| crystal | space group | case | measured | theory | result |
|---|---|---|---|---|---|
| ZnGaSbTe | #160 | - | - | r²SCAN+rVV10 | calculated bandgap 0.93 eV |
| ThNF | #129 | - | - | r²SCAN+rVV10 | density 9.24 g cm⁻³; energy above the convex hull of competing phases 10 meV per atom; E_coh 7.18 eV atom⁻¹ |
| MgHgCd2Te4 | C2 | - | - | r²SCAN+rVV10 | lowest zone-centre optical mode frequency -21 1/cm; maximum phonon frequency ω_max at Γ (with NAC) 267 1/cm |
| NiPtS2 | #47 | - | - | HSE06, on the structure from r²SCAN | electronic contribution to the relative permittivity at the HSE06 level 10.47 |
| InTe | #194 | - | InTe (tetragonal, I4/mcm): electron mass 0.09 m_e | r²SCAN | CBM effective mass 0.18 mₑ |
| TaRuSb | F-43m | - | - | r²SCAN | formation energy from the elements -0.47 eV atom⁻¹ |
| Sr2ScTaO6 | #87 | - | - | HSE06 | net magnetic moment μ 0.00 μB per atom |
| gamma-GeSi2N4 | - | - | - | HSE06 | formation energy from the elements -0.74 eV atom⁻¹ |
| RbCrSCl | #129 | - | - | r²SCAN+rVV10 | CBM effective mass 1.17 mₑ |
| NaIn(SeO3)2 | #62 | - | - | r²SCAN | formation energy from the elements -1.35 eV atom⁻¹ |
| GeTe | #26 | - | - | HSE06 | calculated minimum direct energy gap 0.81 eV |
| L-SbOF | - | - | - | r²SCAN+rVV10 | density 5.50 g cm⁻³; energy above the convex hull of competing phases -10 meV per atom; E_coh 4.12 eV atom⁻¹ |
| LuScS2 | #141 | - | - | PBEsol with the coupling to phonons | γ 8.07 mJ/(mol K²) |
| CuTeSeCl | #14 | - | - | HSE06 | calculated minimum direct energy gap 1.88 eV |
| ZrRuSb | P63mc | element: Sb | - | PBEsol, harmonic | lowest non-acoustic phonon frequency at Γ using the PBEsol functional (negative values denote imaginary modes) 97 1/cm; GGA-PBEsol frequency of the top Gamma-point phonon excluding the LO shift 213 1/cm; PBEsol-calculated frequency of the lowest-lying cell-doubling phonon (negative for an unstable mode) 38 1/cm; GGA-PBEsol frequency of the leading phonon instability (negative, 0 if absent) 0 1/cm; highest phonon frequency calculated with PBEsol 224 1/cm; centroid of the PBEsol phonon density of states 149 1/cm |
| CaGaGe | #194 | - | volume 22.31 Å³/atom (diffraction) | r²SCAN | atomic volume 22.1 A^3/atom |